Computed values

[HSEsol] MnAgIn2Te4 (I-42m), +3% biaxial strain in the (001) plane, other dimensions held: net magnetic moment = 0.5 μB per atom
[DFT (PBEsol)] NpSn3 (P4/mmm), +1% biaxial strain in the (100) plane: net magnetic moment = 0.0 μB per atom
[DFT (PBEsol)] Pd₂Pt₃Ni₂ (#107), lattice fixed to that of Co₂Pt₃Ni₂: net magnetic moment = 0.2 μB per atom
[DFT (PBEsol)] SrMnIn₃ (#221), +2% [001] uniaxial strain, lateral dimensions fixed: net magnetic moment = 0.0 μB per atom
[vdW-DF2] MnGe2O5 (P-1) (remark: not the ground state): net magnetic moment = 0.6 μB per atom
[DFT (r2SCAN)] Gd2MoO6 (I-42m): net magnetic moment = 1.6 μB per atom
[rVV10+SOC] Mo₂MnS₂Se₄ (#156) (remark: not the ground state; doubtful: the run may have ended in a false, metastable or unconverged electronic or spin state): net magnetic moment = 0.2 μB per atom
[DFT (PBEsol)] CsGdSeS (#10): net magnetic moment = 1.8 μB per atom
[WC] CrAu2 (I4/mmm): net magnetic moment = 0.0 μB per atom
[DFT-LDA] Mn₂O₃ (#148): net magnetic moment = 1.6 μB per atom
[rev-vdW-DF2] MgMnCl₄ (#10): net magnetic moment = 0.8 μB per atom
[GAM] Ni₃Fe (#59), (001) in-plane biaxial strain of -2%: net magnetic moment = 1.2 μB per atom [measured: unstrained Ni3Fe (Pm-3m): saturation moment per atom = 1.183 μB (magnetic induction)]